Calculated properties

Li2CuGe (space group F-43m)
functional: DFT (PBE)
theoretical energy gap: 0.00 eV

GaIn₅As₅Sb (space group P3m1), Ga_In[0] center (site 5 of 5), 48-atom cell
functional: WC
theoretical ε(lowest unoccupied) − ε(highest occupied): 0.000 eV

Bi₂Sb₄Te₉, v_Te[0] center (site 8 of 9) in a sheet, 30-atom cell
functional: r2SCAN meta-GGA
distance between the outermost atomic planes: 7.493 angstrom
average outward movement of the atoms coordinating the defect site: -0.112 angstrom
maximum atomic displacement in the host lattice: 0.449 angstrom

Cd₂ZnMg₂O₅ (space group Cm)
functional: DFT-LDA
remark: doubtful
directionally averaged hole effective mass (harmonic mean): 0.531 m0

ordered Ge₁.₅Si₁.₅N₄ (space group P6̄), Ge_Si[0] center, 28-atom cell, from the pure elements
functional: MACE-MPA-0 (machine-learned potential)
formation enthalpy: 2.55 eV

ordered Ga₀.₅Al₀.₅P(010) surface (space group Pmc2₁), 6.7 Å film
functional: HSE06@PBE
conduction band minimum below the vacuum level: 3.69 eV

Al₂TaTi (space group Pmmm)
functional: r2SCAN meta-GGA
electronic DOS in a window of about ±0.2 eV centered on the Fermi energy: 0.543 states/eV per atom
mean carrier speed at the Fermi energy: 4.648 10⁵ m/s

HgSnS₂ (space group R3m), isolated sheet, 1 layer
functional: PET-OMAD-S (machine-learned potential)
remark: doubtful: it includes the strain energy of another functional's geometry
enthalpy of formation: -0.10 eV/atom

tiemannite (mercury(II) selenide)
functional: PBE+D4
mean atomic volume: 29.8 A^3/atom
experiment: volume = 27.98 Å³/atom (diffraction)

PdCo(101̄0) surface (space group R3̄m), 5.4 Å film
functional: DFT (PBE)
net magnetic moment μ: 1.12 Bohr magnetons per atom

ThGeSe (space group I4/mmm), v_Se[0] center, 30-atom cell
functional: LAK
remark: doubtful
electronic DOS in a window of about ±0.4 eV centered on the Fermi energy: 0.247 states/eV per atom

ordered Zr₀.₅Ti₀.₅Si(010) surface (space group Pmc2₁), 5.1 Å film
functional: DFT-LDA
workfunction: 4.18 eV

rutile MnF2 (space group P42/mnm), neutral H interstitial, 24-atom cell
functional: AM05
remark: doubtful: the cell's symmetry or starting geometry may have kept it from a lower structure
theoretical max. energy gap near EF: 1.548 eV
theoretical ε(lowest unoccupied) − ε(highest occupied): 0.000 eV
experiment: undoped MnF2 (rutile, P42/mnm): band gap = 9.0 eV

zinc-blende AlAs (space group F-43m), (110) surface, 8.0 Å film
functional: MS2
specific surface energy: 0.88 J m-2

SnRbCsI₄Br₂ (space group I4̄m2)
functional: HSE06 hybrid DFT
remark: doubtful: it includes the strain energy of another functional's geometry
mixing energy relative to CsRbSnI₆ and CsRbSnBr₆ in the F4̄3m structure: 3.774 meV atom⁻¹

Cd₃SSe₂(100) surface (space group Imm2), 8.6 Å film
functional: r2SCAN meta-GGA
theoretical energy gap: 1.88 eV